Q: What does SCAN give for LaSnAlTiO6 in F-43m (+2% uniaxial strain along [111], other dimensions held)?
A: The calculated smallest valence-to-conduction band gap at the same k-point is 2.034 eV.

Q: What does HSE06@PBE give for an atomically thin sheet of Bi1 In1 Se3?
A: The calculated Eg is 1.10 eV.

Q: What does DFT-PBE give for half-Heusler lithium zinc arsenide?
A: The mh* (harmonic average over directions) is 0.102 m_e, the VRH shear modulus G is 40.50 GPa, the VRH Young's modulus is 97.30 GPa, the single-crystal elastic constant C11 is 101.0 GPa and the single-crystal elastic constant C12 is 30.87 GPa.

Q: What does DFT (LDA) give for ordered Hf0.5Zr0.5N in P-6m2?
A: The density of electronic states g(E) within roughly 0.2 eV on either side of the Fermi level is 0.274 states/eV per atom and the Fermi velocity averaged over the Fermi surface is 5.926 10⁵ m/s.

Task: estimate the PET-OMAD-S (machine-learned potential) result for ordered Hf0.5Zr0.5O2 in Pc ((001)-plane biaxial strain: -0.8%) (remark: without LO-TO splitting).
Answer: highest-frequency Γ mode without LO–TO splitting 722 cm-1

Q: What does SevenNet-l3i5 (machine-learned potential) give for ordered Ge0.5Si0.5O2 in C2?
A: The mean atomic volume is 16.3 Å^3/atom.

Task: estimate the mBJ result for Al1 Ga1 In1 N3 in P3m1.
Answer: CBM effective mass 0.23 m_e

Q: What does DFT-HSE06 give for Fe1 Li1 N1 O4 in Pnma (remark: not the ground state)?
A: The calculated Eg is 3.74 eV.

Task: estimate the WC result for an atomically thin sheet of germanium monosulfide (biaxial strain ε∥ = -1.2%).
Answer: ionization energy 4.52 eV

Q: What does DFT-PBE give for Cu1 O1 Pd1 Se1 in Cm (remark: doubtful: it includes the strain energy of another functional's geometry)?
A: The ΔEf is -0.11 eV per atom.

Q: What does DFT-r2SCAN give for lithium metasilicate in Cmc21 ((100)-plane biaxial strain: -2.4%)?
A: The CBM effective mass is 0.56 m_e.

Q: What does DFT-r2SCAN give for cubic barium zirconate in Pm-3m (relaxed from R3m) (remark: doubtful: it includes the strain energy of another functional's geometry)?
A: The energy per atom referenced to the Pm-3m structure is -0.11 meV per atom.

Task: estimate the DFT-PBE result for Ge1 O6 Si2 in C2 (-2.4% strain along the [001] axis, no transverse cell relaxation) (remark: doubtful).
Answer: minimum first-shell distance around Ge 1.750 Å and longest Ge–neighbour distance in the first coordination sphere 1.752 Å

Q: What does r2SCAN+D3(BJ)-ATM give for H6 K1 La1 Zn1 in P3m1?
A: The mean atomic volume is 11.0 Å^3/atom.

Q: What does DFT-PBEsol give for HgZnGaBi2 in P2/m?
A: The density of electronic states g(E) within roughly 0.2 eV on either side of the Fermi level is 0.433 states/eV per atom.

Task: estimate the PET-OMAD-S (machine-learned potential) result for TiSiC2 in P3m1.
Answer: mean atomic volume 11.6 Å^3/atom

Task: estimate the PBE+D3(BJ) result for WVS2Se2 in P-6m2.
Answer: ΔEf -0.81 eV per atom

Q: What does DFT-r2SCAN give for CdSb-type zinc monoarsenide (+2.4% strain along the [010] axis, no transverse cell relaxation) (remark: doubtful: the k-points may have missed a band edge, or a crossing of bands)?
A: The calculated smallest valence-to-conduction band gap at the same k-point is 0.831 eV.

Q: What does LAK give for Bi2 Hg1 Pb1 in P4/mmm (remark: doubtful: it includes the strain energy of another functional's geometry)?
A: The ΔEf is 0.36 eV per atom.

Q: What does DFT-PBEsol give for D022 vanadium trialuminide ((001)-plane biaxial strain: +2.4%)?
A: The mean atomic volume is 15.0 Å^3/atom.

Task: estimate the PW91+SOC result for alpha-germanium telluride ((10-10)-plane biaxial strain: -1.6%).
Answer: calculated smallest valence-to-conduction band gap at the same k-point 0.387 eV

Q: What does DFT-HSE06 give for Au1 O2 V1 in R-3m?
A: The magnetic moment per atom is 0.26 μ_B/atom.

Q: What does WC give for Co1 Cr4 Mg1 O8 in F-43m (remark: not the ground state)?
A: The largest atomic spin magnetic moment is 2.310 Bohr magnetons.

Task: estimate the DFT-PBEsol result for bismuth in Im-3m (remark: doubtful).
Answer: energy per atom referenced to the Cmce structure 47.53 meV per atom

Task: estimate the DFT-PBEsol result for an atomically thin sheet of Br1 In2 Sb1 (remark: doubtful).
Answer: mh* (harmonic average over directions) 1.022 m_e

Q: What does DFT-PBE give for ruthenium?
A: The mean atomic volume is 13.7 Å^3/atom.
Experiment gives Ru (P63/mmc) a volume of 13.55 Å³/atom (diffraction).

Task: estimate the DFT-r2SCAN result for ordered Cd0.5Zn0.5Te in Cm (+3% biaxial strain in (001), no Poisson relaxation).
Answer: mean nearest-neighbour (NN) spacing 2.749 Å, minimum first-shell distance around Cd 2.857 Å and longest Cd–neighbour distance in the first coordination sphere 2.885 Å

Q: What does DFT-PBEsol give for orthorhombic perovskite lanthanum scandate ((001)-plane biaxial strain: -1%)?
A: The unit cell dimension a is 5.715 Å, the b is 7.966 Å, the length of lattice vector c is 5.690 Å, the density is 5.945 g/cm^3, the mean nearest-neighbour (NN) spacing is 2.140 Å and the minimum first-shell distance around Sc is 2.083 Å.
Experimentally, LaScO3 (Pnma) has a = 5.791, b = 8.095, c = 5.68 Å (diffraction, on the paper's own axes). Experimentally, unstrained LaScO3 (perovskite, Pnma) has a density of 5.786 g/cm³ (from unit-cell volume).

Q: What does PET-OMAD-S (machine-learned potential) give for Hf1 Se4 Sn1 in Cmmm?
A: The ΔEf is -0.65 eV per atom.

Q: What does PBE+U give for GdNiSi in P21/c?
A: The mean atomic volume is 18.1 Å^3/atom.

Task: estimate the PET-OMAD-S (machine-learned potential) result for ordered Hf0.25Ti0.75Si0.75Ge0.25 in Pm (remark: without LO-TO splitting).
Answer: highest-frequency Γ mode without LO–TO splitting 438 cm-1

Task: estimate the DFT-PBE result for Ge4 Li1 Ni6 in R-3m.
Answer: ΔEf -0.32 eV per atom